Calculated properties

formula & symmetry & functional & result & measured \\
\hline
cubic CsRbPdCl$_6$ (cesium rubidium palladium chloride) & F-43m, cubic & LDA & G$_{VRH}$ 11.42 GPa; Hill Young's modulus E$_H$ 29.18 GPa; max. Γ phonon freq. (computed cell) 347.9 cm⁻¹; formation energy referenced to the Fm-3m phases of Cs$_2$PdCl$_6$ and Rb$_2$PdCl$_6$ 3.272 meV/atom; VRH Poisson's ratio 0.277; speed of sound (longitudinal, polycrystalline) 3.073 km/s & - \\
MnFeNi & P3m1 & MACE-MPA-0 (machine-learned potential) & G$_{VRH}$ 73.94 GPa; Hill Young's modulus E$_H$ 186.0 GPa; elastic stiffness constant C$_{11}$ 243.7 GPa; elastic stiffness constant C$_{12}$ 83.85 GPa; elastic stiffness constant C$_{13}$ 49.19 GPa; elastic stiffness constant C$_{33}$ 302.3 GPa & MnFeNi (alloy, Fm-3m): shear modulus 76.1 GPa (293 K) \\
trigonal Ga$_{12}$Te$_9$Se$_2$S & P31m, trigonal & PET-MAD-S 1.6+D3(BJ) (machine-learned potential) & G$_{VRH}$ 17.57 GPa; Hill Young's modulus E$_H$ 43.52 GPa; max. Γ phonon freq. (computed cell) 298.4 cm⁻¹; formation energy referenced to the P3m1 phases of Ga$_4$Te$_3$Se and Ga$_4$Te$_3$S -0.719 meV/atom; VRH Poisson's ratio 0.238 & - \\
Mo3CrN4 & P-6m2 & PET-OMat-S (machine-learned potential) & G$_{VRH}$ 188.6 GPa; Hill Young's modulus E$_H$ 473.2 GPa; elastic stiffness constant C$_{11}$ 527.9 GPa; elastic stiffness constant C$_{12}$ 196.7 GPa; elastic stiffness constant C$_{13}$ 180.6 GPa; elastic stiffness constant C$_{33}$ 744.9 GPa & - \\
rhombohedral TiCo$_5$ intermetallic & R32, rhombohedral & PET-OMat-S (machine-learned potential) & G$_{VRH}$ 71.03 GPa; Hill Young's modulus E$_H$ 187.1 GPa; max. Γ phonon freq. (computed cell) 270.7 cm⁻¹; ΔH$_{mix}$ from the P63/mmc end members Ti and Co -111.1 meV/atom; VRH Poisson's ratio 0.317; speed of sound (longitudinal, polycrystalline) 5.648 km/s & - \\
orthorhombic CrSnO$_4$ (chromium tin oxide) & Cmmm, orthorhombic & GGA-PBEsol & G$_{VRH}$ 95.56 GPa; Hill Young's modulus E$_H$ 249.2 GPa; highest spin magnetic moment among all atomic sites 2.046 μ_B & - \\
Ni3Cu3Sn2 & P-6m2 & PET-OMat-S (machine-learned potential) & G$_{VRH}$ 44.33 GPa; Hill Young's modulus E$_H$ 120.0 GPa; elastic stiffness constant C$_{11}$ 187.8 GPa; elastic stiffness constant C$_{12}$ 115.7 GPa; elastic stiffness constant C$_{13}$ 98.88 GPa; elastic stiffness constant C$_{33}$ 229.8 GPa & - \\
hexagonal KCoNiIn$_9$ intermetallic & P-6m2, hexagonal & MACE-MPA-0 (machine-learned potential) & G$_{VRH}$ 17.87 GPa; Hill Young's modulus E$_H$ 46.73 GPa; max. Γ phonon freq. (computed cell) 212.2 cm⁻¹; formation energy referenced to the P6/mmm phases of KCo$_2$In$_9$ and KNi$_2$In$_9$ -0.296 meV/atom; VRH Poisson's ratio 0.308; speed of sound (longitudinal, polycrystalline) 3.107 km/s & - \\